Calculated properties

compound  symmetry  case  theory  remark  result  expt.
L12 ScPd3  Pm-3m  -  DFT-PBEsol  -  electronic density of states near the Fermi level (within about 0.4 eV) 0.698 states/eV per atom  -
BaB2PbO6  R-3  -  SevenNet-0 (machine-learned potential)  -  lowest zone-center optical phonon frequency (negative if imaginary) 77.96 cm-1  -
hexagonal WSi2  -  uniaxially strained by +1% along [0001]  DFT (LDA)  -  mean atomic volume 13.1 Å³/atom  unstrained WSi2 (I4/mmm): volume 13.48 Å³/atom (diffraction)
Ba4SbI5  Immm  -  PET-OMAD-S (machine-learned potential)  without LO-TO splitting  highest-frequency Γ mode without LO–TO splitting 114 cm-1  -
SnTiO3  Amm2  -  DFT (LDA)  -  harmonic mean of the directional hole effective masses 0.463 mₑ  -
Ruddlesden–Popper Sr3Ti2O7  I4/mmm  biaxial ε_∥ = +1.5%, (100) plane  DFT-r2SCAN  -  mean atomic volume 13.3 Å³/atom  unstrained Sr3Ti2O7 (I4/mmm): volume 12.92 Å³/atom (diffraction)
Sr2IrRhZn4  Amm2  [001], [100] shear strain component = +1.12%  DFT-r2SCAN  -  calculated band gap 0.00 eV  -
Mn3CoGa4  P4/mmm  biaxial ε_∥ = +1%, (110) plane  DFT-PBEsol  -  mean atomic volume 12.7 Å³/atom  -
Al4BAs3Sb2  Cm  -  DFT-r2SCAN  -  mean atomic volume 23.2 Å³/atom  -
Y2TaNbSn2  P-4m2  [110], [001] shear strain component = +3%  HISS  -  calculated band gap 0.00 eV  -
HgVF5  C2/c  -  PBE+U  -  highest spin magnetic moment among all atomic sites 1.890 μ_B  -
GaB3P2Sb2  Amm2  -  HISS  -  electronic density of states near the Fermi level (within about 0.2 eV) 0.033 states/eV per atom  -
Hg6ZnCd5Se4Te8  Fmm2  +1.2% shear strain between [100] and [010]  SOGGA11  -  energy difference ΔE with respect to the unstrained lattice 0.151 meV/atom; tangential stress 0.108 GPa  -
Au2ZnSiS3Se  Cm  -  PET-OMat-S (machine-learned potential)  without LO-TO splitting  highest-frequency Γ mode without LO–TO splitting 491 cm-1  -
NiAg  Pmma  -  DFT-PBEsol  -  mean atomic volume 13.5 Å³/atom  -
Ga2IBr  C2/m  biaxial ε_∥ = -1.6%, (001) plane  HSE06+D3  -  calculated E_g (direct) 1.492 eV; energy difference ΔE with respect to the unstrained lattice 3.429 meV/atom; average of the two in-plane principal stresses (tension taken as positive) -0.941 GPa  -
wurtzite-stannite MgCu2SiS4  -  biaxial ε_∥ = +1.5%, (100) plane  DFT-HSE06  -  lattice constant a 7.459 angstrom; cell parameter along the b axis 6.562 angstrom; c 6.288 angstrom; density 3.321 g cm⁻³; avg. NN distance r_NN 2.227 angstrom; d_min(Mg–first shell) 2.443 angstrom  MgCu2SiS4 (Pmn21): a = 7.563, b = 6.448, c = 6.179 Å (293 K, diffraction, on the paper's own axes); unstrained MgCu2SiS4 (orthorhombic, Pmn21): density 3.392 g/cm³ (from X-ray cell)
wurtz-stannite Ag2CdGeS4  -  -  DFT-PBEsol  -  mean atomic volume 22.3 Å³/atom  -
ZrFe2Ge  Fm-3m  -  vdW-DF  -  longitudinal sound speed in the polycrystalline material 6.016 km/s; transverse elastic wave velocity in the polycrystal 3.332 km/s; Debye temperature (elastic) 457.1 K  -
brookite (TiO2)  -  [001], [100] shear strain component = +5.4%  DFT-PBEsol  -  calculated E_g (direct) 2.304 eV  unstrained TiO2 (brookite, Pbca): band gap 3.3 eV (approximate value)
B2PN  I-42d  -  GFN1-xTB (tight binding)  -  lowest zone-center optical phonon frequency (negative if imaginary) 377.9 cm-1  -
UPtIn  P-62m  biaxial ε_∥ = +3%, (10-10) plane  DFT-PBEsol  -  magnetization M 0.74 μB/atom  unstrained UPtIn (Fe2P type, P-62m): saturation moment per atom 0.0833 μB (polycrystal, 4.2 K, spontaneous moment)
Cd2Be3Se5  I-4m2  -  MACE-MPA-0 (machine-learned potential)  -  VRH shear modulus G 26.95 GPa; Hill-averaged Young's modulus 70.42 GPa; c11 101.0 GPa; c12 25.17 GPa; c13 49.25 GPa; c33 101.3 GPa  -
BaAuSn  Pnma  -  DFT-PBEsol  -  lowest zone-center optical phonon frequency (negative if imaginary) 46.51 cm-1  -